Computed values

SrZnCl4 (I41/a), (001) surface, 14.3 Å film | HSE | theoretical lowest direct band-gap energy E$_{dir}$ 5.904 eV
famatinite-type InGa$_{3}$N$_{4}$ | HISS | theoretical lowest direct band-gap energy E$_{dir}$ 2.962 eV [experiment: In0.25Ga0.75N (alloy, wurtzite, P63mc): band gap 2.71 eV (film, spectroscopic ellipsometry)]
BiAlPt2Zr2 (#122), (1 1 0) slab, 11.2 Å film | HISS+SOC (remark: doubtful: the gap is so narrow that the bands may be crossed or inverted) | theoretical lowest direct band-gap energy E$_{dir}$ 0.223 eV
(110)-oriented LiSb$_{3}$O$_{4}$Cl$_{2}$ surface (No. 38), 5.6-Å-thick slab | r²SCAN (remark: doubtful: the cell's symmetry or starting geometry may have kept it from a lower structure) | theoretical lowest direct band-gap energy E$_{dir}$ 2.535 eV
(11-20)-oriented CuHfNS surface (No. 166), 3.6-Å-thick slab | HSE12 | theoretical lowest direct band-gap energy E$_{dir}$ 2.224 eV
Na$_{5}$BrI$_{4}$ (No. 139) | HISS+SOC | theoretical lowest direct band-gap energy E$_{dir}$ 4.697 eV
PtSSe (No. 164), nanosheet, layer count 1 | optB88-vdW | theoretical lowest direct band-gap energy E$_{dir}$ 1.620 eV
Sr2CuGaO3S (P4/nmm) | HSE | theoretical lowest direct band-gap energy E$_{dir}$ 2.061 eV [experiment: band gap 2.43 eV (powder, diffuse reflectance)]
In$_{4}$AlAs$_{5}$ (No. 82) | N12-SX | theoretical lowest direct band-gap energy E$_{dir}$ 0.954 eV
NaIn2I3 (Immm) | GW (G₀W₀@PBEsol) | theoretical lowest direct band-gap energy E$_{dir}$ 2.808 eV
(001)-oriented LiAlSi$_{2}$O$_{6}$ surface (No. 15), 4.9-Å-thick slab | HISS | theoretical lowest direct band-gap energy E$_{dir}$ 5.499 eV
(001)-oriented Cu$_{2}$ZrS$_{3}$ surface (No. 12), 12.8-Å-thick slab | GGA-PBEsol | theoretical lowest direct band-gap energy E$_{dir}$ 0.329 eV